compound & symmetry & case & method & remark & calculated lowest direct bandgap [eV] & measured \\
\hline
ilmenite FeTiO3 & R-3 & on the r2SCAN+U structure & CAM-B3LYP & - & 5.95 & - \\
defect stannite HgIn2Te4 & - & - & rev-vdW-DF2 & - & 0.30 & band gap = 0.9 eV (defect stannite, single crystal, 300 K, direct, E perpendicular to c, electroreflectance) \\
CdSiP2 & I-42d, No. 122 & - & vdW-DF3-opt2 & - & 1.34 & smallest direct gap = 2.71 eV (chalcopyrite, 90 K, thermoreflectance) \\
NaSc(SeO3)2 & Pnma, No. 62 & - & HSE06 & - & 5.53 & optical gap = 5.5 eV (298 K, UV-vis diffuse reflectance) \\
Ru2Si3 & Pbcn & - & RPBE & - & 0.55 & band gap = 1.08 eV (orthorhombic, single crystal, from intrinsic conduction, high-temperature resistivity) \\
double perovskite Cs2NaBiCl6 & - & on the r2SCAN+rVV10 structure & HISS & - & 5.30 & - \\
ferroelectric LiTaO3 & R3c & - & vdW-DF-cx & - & 3.83 & smallest direct gap = 4.9 eV (298 K) \\
rock-salt HoN & - & - & B3LYP & 4f levels left out & 1.88 & HoN (Fm-3m): smallest direct gap = 1.48 eV (film, optical spectroscopy) \\
BiTeI & P3m1 & - & PBE+D3 & - & 1.15 & BiTeI (P-3m1): band gap = 0.38 eV \\
Eu3In2P4 & Pnnm & - & HSEsol & - & 0.29 & band gap = 0.45 eV (orthorhombic, 298 K) \\
VCl3 & R-3 & - & HSE06+D3 & - & 2.50 & VCl3 (R-3): band gap = 2.08 eV (film, 1 layer, 4.3 K, scanning tunnelling spectroscopy) \\
Hg3AsS4Cl & P63mc, No. 186 & - & HSE06 & - & 2.78 & - \\
LiSrBO3 & P21/c, No. 14 & on the r2SCAN structure & r2SCANh & - & 6.27 & - \\
K2Ce(PO4)2 & I41/amd, No. 141 & on the r2SCAN structure & HSE06 with spin-orbit coupling & - & 3.03 & K2Ce(PO4)2 (P21/c): band gap = 2.46 eV (optical absorption) \\
Li2In2SiS6 & Cc, No. 9 & - & r2SCANh & - & 3.31 & optical gap = 3.61 eV (at an unstated temperature) \\
3C-SiC & - & - & r2SCAN0 & - & 6.79 & smallest direct gap = 6.0 eV (3C, 298 K) \\
AgTaO3 & R3c, No. 161 & - & AM05 & - & 1.90 & - \\
Ba4B11O20F & Cmc21 & on the r2SCAN structure & PBE0 & - & 7.45 & - \\
K2NiF4-type Ba2ZrS4 & - & on the r2SCAN+rVV10 structure & G0W0@PBE & - & 1.86 & - \\
omeiite (OsAs2) & - & - & rev-vdW-DF2 & - & 0.89 & - \\
K2Mo2O7 & P-1, No. 2 & - & r²SCAN & - & 3.81 & - \\
antifluorite Mg2Ge & Fm-3m & - & HSEsol & - & 1.76 & smallest direct gap = 1.64 eV \\
La2O2(SO4) & C2/c, No. 15 & - & r2SCAN+D4 & - & 5.51 & band gap = 5.3 eV (monoclinic) \\
Ba2B10O17 & P-1, No. 2 & on the r2SCAN structure & HSE06 & it relaxed far from the starting structure & 7.72 & - \\
ZnO & - & - & B3LYP & - & 2.78 & band gap = 3.4 eV \\
ZrSe3 & P21/m, No. 11 & on the r2SCAN+rVV10 structure & DD-RSH-CAM with spin-orbit coupling & - & 1.39 & - \\
brannerite-type MgV2O6 & - & - & optB88-vdW & - & 2.58 & - \\
Tl2Hg3Te4 & C2/c, No. 15 & on the r2SCAN+rVV10 structure & G0W0@HSE06 & - & 1.52 & optical gap = 0.9 eV (at an unstated temperature) \\
Mn2ZnAs2 & P-3m1, No. 164 & on the r2SCAN structure & LC-ωPBE & - & 5.34 & - \\
Pb5S2I6 & C2/m, No. 12 & - & HSE06 & - & 2.56 & optical gap = 2.0 eV (single crystal, 298 K, approximate value, reflectance) \\
YCd4O(BO3)3 & Cm, No. 8 & on the r2SCAN structure & CAM-B3LYP & - & 7.09 & - \\
helvine (Be3Mn4Si3O12S) & - & - & MS2 & - & 3.06 & - \\